First-principles data

cubic CsI3Sn (Pm-3m) was studied in PET-OMAD-S (machine-learned potential), where its volume equals 45.8 Å³ per atom. Measurements on CsI3Sn (Pnma) find a volume of 43.59 Å³/atom (300 K, diffraction).
Within DFT-PBE, C2Fe5Sc3 (P4/mbm) is found to have a volume of 11.8 Å³ per atom.
Within PET-MAD-S 1.6 (machine-learned potential), Sc3AlN4 (P21/m) is found to have a volume of 10.5 Å³ per atom.
Within PET-OMat-S (machine-learned potential), wurtzite CdO (P63mc) (+1% biaxial strain in the (11-20) plane) is found to have a volume of 17.2 Å³ per atom. When unstrained CdO (Fm-3m) is measured, the volume is 12.95 Å³/atom (diffraction).
Ru4Ta3Ti (Cmmm) was studied in DFT (LDA), where its volume equals 14.8 Å³ per atom.
CFNaO3Zn (P-6m2) was studied in DFT-PBE, where its volume equals 11.8 Å³ per atom.
Within DFT-PBE, gray tin (Sn) is found to have a volume of 36.8 Å³ per atom. In the lab, it shows a volume of 34.19 Å³/atom (diffraction).
Within DFT-r2SCAN, cubic Na2S ((001) in-plane biaxial strain of -1.6%) is found to have a volume of 22.2 Å³ per atom. When unstrained Na2S (Fm-3m) is measured, the volume is 23.39 Å³/atom (diffraction).
Within DFT-PBE, ScGaO3 (R32) is found to have a volume of 11.0 Å³ per atom.
Within PET-MAD-S 1.6 (machine-learned potential), Pb2S2SeSn2Te (Pmm2) is found to have a volume of 29.7 Å³ per atom.
Within DFT-PBE, Hf2S3O (P21) is found to have a volume of 19.1 Å³ per atom.
Within DFT-PBEsol, CdMnSe2 (Cm) ((010) in-plane biaxial strain of -1.6%) is found to have a volume of 25.5 Å³ per atom.
Within DFT-PBE, Co3Er4Fe5 (P-6m2) is found to have a volume of 15.6 Å³ per atom.
Within PET-OMat-S (machine-learned potential), FeNi2Pt (P-3m1) is found to have a volume of 12.5 Å³ per atom.
As3Hg6P (R-3m) was studied in DFT (LDA), where its volume equals 25.0 Å³ per atom.
Cd3S4Zn (P-43m) was studied in DFT-PBE, where its volume equals 24.5 Å³ per atom.
Mg5ZnO6 (Cmmm) was studied in DFT-r2SCAN, where its volume equals 9.3 Å³ per atom.
Within DFT-r2SCAN, GeInOSc (R-3m) is found to have a volume of 18.7 Å³ per atom.
N8PbSi5 (R-3m) ((0001) in-plane biaxial strain of -1.5%) was studied in DFT-PBE, where its volume equals 9.4 Å³ per atom.
MnP-type PtSi ((001) in-plane biaxial strain of +3%) was studied in PET-OMAD-S (machine-learned potential), where its volume equals 15.3 Å³ per atom. As measured, unstrained PtSi (Pnma) has a volume of 14.79 Å³/atom (diffraction).
Ge4Si3Sn3 (Cm) ((11-20) in-plane biaxial strain of +1%) was studied in PET-MAD-S 1.6 (machine-learned potential), where its volume equals 25.8 Å³ per atom.
Within rev-vdW-DF2, AsHgI2N (Amm2) is found to have a volume of 32.4 Å³ per atom.
AlCu2GaO4 (P-3m1) was studied in PBE+D3(BJ), where its volume equals 10.6 Å³ per atom.
Within DFT-r2SCAN, B2NSb (R3m) is found to have a volume of 12.2 Å³ per atom.
6H-SZn (ε_[0001] = -3%, uniaxial) was studied in PET-OMAD-S (machine-learned potential), where its volume equals 18.9 Å³ per atom. When unstrained SZn (4-layer polytype, P63mc) is measured, the volume is 19.81 Å³/atom (diffraction).
Al2O6PbTi (I-42m) was studied in DFT-r2SCAN, where its volume equals 10.1 Å³ per atom.
Within PET-MAD-S 1.6+D3(BJ) (machine-learned potential), NbP (I41md) is found to have a volume of 15.7 Å³ per atom.
Ge2HfO8Si (Imm2) (at a pressure of 4 GPa) was studied in PET-OMat-S (machine-learned potential), where its volume equals 9.9 Å³ per atom.
Al2NP (R3m) (+1% uniaxial strain along [11-20]) was studied in PBE+D3, where its volume equals 15.1 Å³ per atom.
Within rev-vdW-DF2, MnNi2S6Sn (Cm) is found to have a volume of 17.0 Å³ per atom.
Within PET-OMAD-S (machine-learned potential), CGe2Si4 (Cm) ((010) in-plane biaxial strain of -3%) is found to have a volume of 16.7 Å³ per atom.
O2Si (Pccn) was studied in rigid-ion Morse (force field), where its volume equals 13.7 Å³ per atom. Measurements on O2Si (P3121) find a volume of 12.58 Å³/atom (diffraction).